Compound & Space group & System & Functional & Remark & Result & observed \\
\hline
Ba$_2$Zn & I4/mmm, No. 139 & - & LDA & - & volume 38 A^3/atom & - \\
Zn$_4$Te$_3$O & P$\bar{4}$3m, No. 215 & - & HSE06 & - & volume 24 A^3/atom & - \\
KZnSH & R$\bar{3}$m, No. 166 & - & HSE06 & - & volume 20 A^3/atom & - \\
Ca$_4$Pt$_2$FeNiN$_2$ & I4/mmm, No. 139 & +1.6% biaxial strain in the (001) plane & r2SCAN & - & electronic density of states near the Fermi level (within about 0.2 eV) 0.245 states/eV per atom; spin polarisation of the electronic states near the Fermi level 58.98 %; highest spin moment of any atom 2.202 μ_B; strain energy per atom 4.542 meV/atom; mean in-plane stress σ$_∥$ (positive = tensile) 2.527 GPa & - \\
CaRhCu$_4$ & F$\bar{4}$3m, No. 216 & - & HSE06 & doubtful: it includes the strain energy of another functional's geometry & enthalpy of formation -0.1 eV/atom & - \\
Ti$_3$MoSi$_2$ & Fmm2, No. 42 & - & r2SCAN+SOC & - & electronic density of states near the Fermi level (within about 0.2 eV) 0.729 states/eV per atom & - \\
TiP$_2$O$_6$F$_2$ & P$\bar{3}$m1, No. 164 & -0.75% biaxial strain in the (0001) plane & DD-RSH-CAM & - & calculated direct gap E$_g$,dir 6.815 eV & - \\
MgPd$_2$Ga & Cmcm, No. 63 & - & AM05 & - & electronic density of states near the Fermi level (within about 0.2 eV) 0.385 states/eV per atom & - \\
Sc$_3$In$_2$Al$_2$N$_7$ & R$\bar{3}$m, No. 166 & +2% biaxial strain in the (0001) plane & PBEsol & - & min. optical phonon freq. at Γ (imag. as negative) 71.93 cm^-1 & - \\
Y$_2$ScInN$_4$ & Cmmm, No. 65 & - & PBEsol & - & enthalpy of formation -1.4 eV/atom & - \\
double antiperovskite Na$_6$OSI$_2$ & - & - & PBEsol & - & min. optical phonon freq. at Γ (imag. as negative) 38.10 cm^-1; average ε$_∞$ 3.683; long-wavelength refractive index n$_∞$ averaged over polarisation directions 1.919; Δn (n$_e$ − n$_o$) 0.000 & - \\
MgHgS$_2$ & I4$_1$/amd, No. 141 & - & r2SCAN & - & electronic density of states near the Fermi level (within about 0.2 eV) 0.138 states/eV per atom & - \\
NiAsSe & Pmn2$_1$, No. 31 & - & PBEsol & without LO-TO splitting & top zone-centre optical mode 265 cm^-1 & - \\
Na$_2$ZnSiSe$_4$ & I$\bar{4}$, No. 82 & - & SCAN+rVV10 & - & volume 25 A^3/atom & - \\
Sr$_2$AgCuS$_4$ & C2/m, No. 12 & - & PBEsol & without LO-TO splitting & top zone-centre optical mode 328 cm^-1 & - \\
MgCuP & P4/nmm & - & r2SCAN & - & volume 15 A^3/atom & - \\
In3Ga2N4As & R3m & +1.5% uniaxial strain along [0001] & PET-OMAD-S (machine-learned potential) & - & min. optical phonon freq. at Γ (imag. as negative) 43.48 cm^-1 & - \\
CoSn$_2$ & I4/mcm, No. 140 & +1.5% uniaxial strain along [110] & CHGNet 0.3.0 (machine-learned potential) & - & volume 19 A^3/atom & unstrained CoSn2 (I4/mcm): volume = 18.42 Å³/atom (diffraction) \\
PtS & P4$_2$/m, No. 84 & -4.5% uniaxial strain along [110] & LDA & doubtful: the gap is so narrow that the bands may be crossed or inverted & calculated band gap E$_g$ 0.0 eV & unstrained PtS (P42/mmc): optical gap = 0.8 eV (300 K, direct) \\
Si3C & C2/m & - & Tersoff (force field) & - & min. optical phonon freq. at Γ (imag. as negative) 147.6 cm^-1 & - \\
Ti5Fe & P4/mmm & - & MACE-MPA-0 (machine-learned potential) & without LO-TO splitting & top zone-centre optical mode 291 cm^-1 & - \\
Mg$_2$Sc$_2$Pt$_4$B & I4/mmm, No. 139 & - & PET-OMat-S (machine-learned potential) & without LO-TO splitting & top zone-centre optical mode 584 cm^-1 & - \\
Sc$_3$Pt$_2$Al & Immm, No. 71 & -3% biaxial strain in the (001) plane & MACE-MPA-0 (machine-learned potential) & - & volume 19 A^3/atom & - \\
SrMn2Cl6 & P-31m & - & HSE06 & - & min. optical phonon freq. at Γ (imag. as negative) 62.77 cm^-1 & - \\